Computed values

We ran GW (G₀W₀@r2SCAN) on gallium tantalate (GaTaO4) [Pnc2] and found that its calculated electronic band gap is 5.3 eV. Experiment gives GaTaO4 (P2/c) a band gap of 4.61 eV (powder, diffuse reflectance).
We ran r2SCANh on zinc silicon phosphide (ZnSiP2) [Pna21] (+1.5% uniaxial strain along [100], other dimensions held) and found that its calculated electronic band gap is 2.4 eV. As measured, unstrained ZnSiP2 (chalcopyrite, I-42d) has a band gap of 2.07 eV.
When Re5Fe3 [Cmmm] is calculated with LDA, the B_0 is 377 GPa.
We ran r2SCAN on KHf2Cl6 [P-31m] and found that its mass per unit volume is 4.064 g/cc, its nearest-neighbor distance averaged over all atoms is 2.607 angstrom, its unit cell dimension a is 6.016 angstrom, its c lattice constant is 7.935 angstrom and its average nearest-neighbor distance at the 6-coordinate K site is 3.130 angstrom.
When MoSn4S10 [P-3m1] is calculated with LDA, the calculated electronic band gap is 0.0 eV.
We ran PBEsol on Sn2Cd3SeTe4 [Cm] and found that its hole effective mass m_h* harmonically averaged over directions is 0.432 m_0.
When TaNb2VO10 [Cm] (at 8 GPa) is calculated with r2SCAN, the hole effective mass m_h* harmonically averaged over directions is 1.759 m_0.
We ran r2SCAN on Ti4RuAu [P4/mmm] and found that its reflectance at 589 nm is 60.01 %, its 589 nm refractive index is 3.953, its imaginary part of the refractive index at 589 nm is 3.874, its 193 nm refractive index is 1.241 and its imaginary part of the refractive index at 193 nm is 2.476.
We ran PBEsol on IrRu4Ni3 [P2/m] and found that its wavenumber of the lowest-lying optical phonon at the Brillouin zone centre (negative if imaginary) is 75.02 cm^-1.
We ran PBEsol on K2CdSiTe4 [Fmm2] and found that its CBM effective mass is 0.42 m_0.
When CsMg3ZnPAs2 [Pmm2] is calculated with LDA (remark: doubtful: it includes the strain energy of another functional's geometry), the formation energy is -0.6 eV per atom.
When thallium lead iodide (TlPbI3) [Cmcm] is calculated with PBEsol (remark: doubtful), the hole effective mass m_h* harmonically averaged over directions is 0.636 m_0.
When FePd [R-3m] is calculated with LDA, the cell volume per atom is 13 Å³ per atom.
When TaCoIr [P63/mmc] is calculated with MACE-MPA-0 (machine-learned potential), the formation energy is -0.5 eV per atom.
When HgPb4Se4Te [I4mm] is calculated with PBEsol, the formation energy is -0.4 eV per atom.
When NaGaGeSe4 [I-4] (on the lattice of AgGaGeSe4) is calculated with MACE-MPA-0 (machine-learned potential), the shear modulus (VRH average) is 10.87 GPa, the aggregate Young's modulus Y (VRH) is 29.45 GPa, the C11 is 44.04 GPa, the C12 is 25.03 GPa, the C13 is 31.31 GPa and the C33 is 42.60 GPa.